Computed values

## InAl₃N₃As [P3m1]
DFT-PBEsol results
unit-cell edge length a: 3.379 Å
unit cell dimension c: 11.51 Å
theoretical density: 4.561 g/cc
mean NN distance: 1.998 Å
shortest In–neighbor distance in the first coordination shell: 2.125 Å
largest In–ligand distance in the first coordination shell: 2.226 Å

## ordered WSe₁.₇₅Te₀.₂₅ [P3m1], biaxially strained by +1.5% in the (0001) plane
PBE+D3(BJ) results
unit-cell edge length a: 3.356 Å
unit cell dimension c: 25.68 Å
theoretical density: 9.386 g/cc
mean NN distance: 2.563 Å
shortest Te–neighbor distance in the first coordination shell: 2.712 Å
largest Te–ligand distance in the first coordination shell: 2.712 Å

## sudburyite (PdSb), initial symmetry P63/mmc
DFT-r2SCAN results
unit-cell edge length a: 4.109 Å
unit cell dimension c: 5.646 Å
theoretical density: 9.182 g/cc
mean NN distance: 2.760 Å
min. NN distance for Pd: 2.760 Å
experiment: a = 4.078, c = 5.593 Å (NiAs type), density = 9.41 g/cm³ (sudburyite, calculated from X-ray cell)

## KLaZrTiO₆ [P2/m]
DFT-PBE results
unit-cell edge length a: 5.618 Å
lattice parameter b: 4.066 Å
unit cell dimension c: 5.809 Å
theoretical density: 5.170 g/cc
mean NN distance: 2.135 Å
angle β between the conventional lattice vectors a and c: 90.40 °

## ordered Hf₀.₅Ti₀.₅O₂ [Pmmn], at p = 8 GPa
DFT-PBEsol results
unit-cell edge length a: 3.420 Å
lattice parameter b: 3.450 Å
unit cell dimension c: 10.02 Å
theoretical density: 8.157 g/cc
mean NN distance: 1.970 Å
experiment: Hf0.5Ti0.5O2 (Pbcn) at ambient pressure: density = 7.21 g/cm³

## La4Y2O9 [R3], +0.5% biaxial strain in the (0001) plane
DFT-PBEsol results
unit-cell edge length a: 6.653 Å
unit cell dimension c: 17.77 Å
theoretical density: 6.417 g/cc
mean NN distance: 2.327 Å
shortest Y–neighbor distance in the first coordination shell: 2.216 Å
largest Y–ligand distance in the first coordination shell: 2.239 Å

## alpha-PbO2-type SnO2 [Pbcn]
DFT-r2SCAN results
unit-cell edge length a: 4.732 Å
lattice parameter b: 5.744 Å
unit cell dimension c: 5.238 Å
theoretical density: 7.031 g/cc
mean NN distance: 2.035 Å
shortest Sn–neighbor distance in the first coordination shell: 2.035 Å
experiment: a = 4.714, b = 5.727, c = 5.214 Å (powder, X-ray diffraction, on the paper's own axes); SnO2 (phase not stated): density = 6950 kg/m³ (tetragonal)

## Sc4Al3N7 [R-3m], -1% biaxial strain in the (0001) plane
DFT-r2SCAN results
unit-cell edge length a: 3.027 Å
unit cell dimension c: 52.48 Å
theoretical density: 4.292 g/cc
mean NN distance: 2.131 Å
shortest Al–neighbor distance in the first coordination shell: 2.077 Å
largest Al–ligand distance in the first coordination shell: 2.097 Å